Calculated properties

r2SCAN gives zinc-blende AlN (-1% uniaxial strain along [110]) a calculated band-gap energy of 3.9 eV. Measurements on unstrained AlN (zinc blende, F-43m) find a band gap of 5.34 eV (indirect).

r2SCAN+D3(BJ)-ATM predicts that chalcopyrite AgGaSe2 has a formation energy per atom of -0.5 eV atom⁻¹. Experiment gives AgGaSe2 (I-42d) a formation enthalpy of -239.4 kJ/mol (298 K, EMF).

r2SCAN+D3(BJ) predicts that In4Te2SeS (R3m) has a formation energy per atom of -0.5 eV atom⁻¹.

LDA gives hexagonal ScInS2 (P63/mmc, No. 194) a calculated band-gap energy of 0.2 eV.

PBEsol predicts that WCu6Sn (P4/mmm) has a C33 of 186.0 GPa, a C44 of 96.38 GPa, a VRH Poisson's ratio of 0.389, a longitudinal wave velocity of the polycrystalline aggregate of 4.464 km/s, an aggregate shear-wave velocity VS of 1.906 km/s and an elastic Debye temperature θD of 271.5 K.

r2SCAN predicts that ScAlO3 (P21/m) has a calculated direct band gap of 5.599 eV.

PET-MAD-S 1.6 (machine-learned potential) predicts that VRu2Si (P4/mmm) has a bulk elastic modulus of 228 GPa.

PBEsol+D3 gives 4H-SnS2 (P63mc) (+3.6% shear strain between [0001] and [1-100]) an E(ε) − E(0) of 1.143 meV/atom and a shearing stress of 0.439 GPa.

r2SCAN predicts that BaSr (Fd-3m) has an a-axis length of 9.871 Å, a D_calc of 3.107 g/cm³ and an average nearest-neighbor distance ⟨dNN⟩ of 4.274 Å.

PBEsol predicts that HgGa7 (Fm-3m) has a DOS within ~0.2 eV of EF of 0.394 states/eV per atom.

PBEsol predicts that tetragonal Ti2PtPd (P4/mmm, No. 123) has a bulk elastic modulus of 197 GPa.

PBEsol gives rhombohedral Cd4S2SeTe (R3m, No. 160) (-0.75% uniaxial strain along [1-100]) an E(ε) − E(0) of 0.190 meV/atom and a stress along the uniaxial loading direction (positive for tension) of -0.297 GPa.

N12 predicts that monoclinic Ca3NbVO8 (Cm, No. 8) has a hole effective mass (harmonic mean over directions) of 2.579 m0.

LDA gives hexagonal Zn3InAl (P63mc, No. 186) (remark: doubtful: the k-mesh, or the interpolation on it, may be too coarse) a DOS within ~0.2 eV of EF of 0.367 states/eV per atom.

r2SCAN+rVV10 gives monoclinic ZrTi2S2Se4 (C2, No. 5) a lowest Γ-point phonon frequency excluding acoustic modes (imaginary reported as negative) of 73.06 cm^-1.

HSE06 gives Ba2CuO3 (Immm) (-0.75% biaxial strain in the (001) plane) a DOS within ~0.2 eV of EF of 0.089 states/eV per atom, an E(ε) − E(0) of 0.905 meV/atom and a mean biaxial stress (tension positive) of -1.120 GPa.

PBEsol gives cubic Ni2GeO4 (Fd-3m, No. 227) (+1% biaxial strain in the (001) plane) a net magnetization of 0.6 μB per atom.

r2SCAN predicts that monoclinic YCuSnSe2S (Cc, No. 9) (+2.4% biaxial strain in the (100) plane, other dimensions held) (remark: without LO-TO splitting) has a highest-frequency Γ mode without LO–TO splitting of 267 cm^-1.

MS-PBEl predicts that trigonal MnSeF (P3m1, No. 156) has a DOS within ~0.2 eV of EF of 0.322 states/eV per atom, an average Fermi velocity of 3.197 10⁵ m/s, a spin polarization near the Fermi level of 100 % and a maximum spin magnetic moment on a single atom of 4.112 Bohr magnetons.

PBEsol gives tetragonal Ti3Zn2In (P4/mmm, No. 123) a DOS within ~0.2 eV of EF of 1.039 states/eV per atom, a VRH shear modulus G of 55.09 GPa, a VRH-averaged elastic modulus E of 143.0 GPa, a C11 of 158.2 GPa, a C12 of 97.03 GPa and a C13 of 96.48 GPa.

r2SCAN predicts that orthorhombic MgPb2Sn2Te5 (Imm2, No. 44) has a formation energy per atom of -0.5 eV atom⁻¹.

r2SCAN gives monoclinic Ti2TaMoNb2C6 (C2, No. 5) (-1.5% biaxial strain in the (001) plane, other dimensions held) (remark: without LO-TO splitting) a highest-frequency Γ mode without LO–TO splitting of 740 cm^-1.

PBEsol predicts that WMoIrPt (Pmmm) has a VRH Poisson's ratio of 0.258, a longitudinal wave velocity of the polycrystalline aggregate of 5.630 km/s, an aggregate shear-wave velocity VS of 3.215 km/s and an elastic Debye temperature θD of 433.5 K.

PBEsol predicts that andalusite (Al2SiO5) has an atomic volume of 11 Å^3/atom. Measurements on it find a volume of 10.71 Å³/atom (295 K, diffraction).

G0W0+BSE predicts that cubic AlVO4 (F-43m, No. 216) has a binding energy of the first direct exciton of 2.836 eV, a photon energy of the first optically allowed exciton resonance of 4.219 eV and a n at 589 nm including e–h interaction of 1.600.

HSE06 predicts that rhombohedral Cd3HgSb4As4 (R3m, No. 160) (+4.5% biaxial strain in the (0001) plane) has a calculated band-gap energy of 0.0 eV.

PBEsol predicts that LaAgMo2O8 (I-4) (-1.5% biaxial strain in the (001) plane) has a static dielectric constant κ of 14.

HSE06+D3(BJ) gives 1T-HfSe2 (at 1 GPa) a calculated band-gap energy of 0.7 eV. As measured, HfSe2 (P-3m1) at ambient pressure has a band gap of 1.1 eV.

r2SCAN gives hexagonal Hf6PtAl2 (P-62m, No. 189) (-3% biaxial strain in the (11-20) plane, other dimensions held) a DOS within ~0.2 eV of EF of 0.709 states/eV per atom, an E(ε) − E(0) of 35.98 meV/atom and a mean biaxial stress (tension positive) of -10.23 GPa.

LDA gives In2AlP2As (Cm) an average electron effective mass of 0.07 m0.

r2SCAN+rVV10 predicts that tetragonal Mg2PtPd (P4/mmm, No. 123) has an atomic volume of 15 Å^3/atom.

evGW0@r2SCAN gives monoclinic Ag2In2TeSe3 (C2, No. 5) a calculated band-gap energy of 0.7 eV.